Simulation summary

According to r2SCAN meta-GGA, FeZn6 in C2/m has a largest atomic magnetic moment of 2.67 μB, a magnetisation μ_0M of 0.26 T, a modulus of the electron spin polarization P(E_F) of 38 % and a FM stabilisation energy against the most favourable competing order of 10 meV per magnetic atom.
According to r2SCAN+rVV10, In4Te3 in Pnnm has an atomic volume of 32.3 Å3/atom. In the lab, it shows a volume of 31.62 Å³/atom (diffraction).
According to r2SCAN meta-GGA, a Cu6Si2Sr(001) slab in P4/mmm has a γ_surf of 1.14 J m⁻².
According to PBE0, Mg3Al4Mo(HPO4)4(PO4)4·8H2O in P1 (remark: the magnetic order is undecided) has a largest atomic magnetic moment of 2.30 μB and a magnetisation μ_0M of 0.06 T.
At the r2SCAN meta-GGA level, U5O4S5 in I4/mmm shows a calculated energy band gap of 0.00 eV.
According to HSE06 hybrid DFT, AgSY2 in Cmcm has a calculated energy band gap of 0.00 eV.
At the an optimally tuned hybrid (PBE-based, with a spin-orbit correction) level, Rb2HgSnSe4 in I-42m shows a calculated lowest direct band gap minus fundamental band gap from the optimally tuned hybrid of 0.00 eV.
At the r2SCAN meta-GGA level, the (0001) surface of Sb3Te2 in R-3m (slab: large) shows a ΔE_H* (r2SCAN) of 0.324 eV.
At the r2SCAN meta-GGA level, the (100) surface of Rh3SnB in P4/mbm shows a workfunction of 4.25 eV.
At the r2SCAN meta-GGA level, Cu4La3Si4 in Immm shows a crystal density of 6.09 g/cm^3, an E_compound − E_competing phases of -6 meV atom⁻¹, a cohesive energy (E_coh) of 4.84 eV per atom and a density of states at the Fermi level of 0.39 per eV per atom.
At the HSE06 hybrid DFT level, CuSe2Tm in P3m1 (remark: 4f levels left out) shows a calculated energy band gap of 2.00 eV.
According to r2SCAN meta-GGA, CuMgF5 in C2/c has a degree of elongation of the equilibrium particle shape of 1.53, a flatness of the minimum-surface-energy crystal shape of 1.17, an area fraction of the dominant facet family in the Wulff shape of 54 %, a weighted surface energy of the Wulff shape of 0.544 J m⁻², a formation energy ΔE_f for a 5 nm crystallite of -2.481 eV per atom and a particle sphericity from the Wulff construction of 0.86.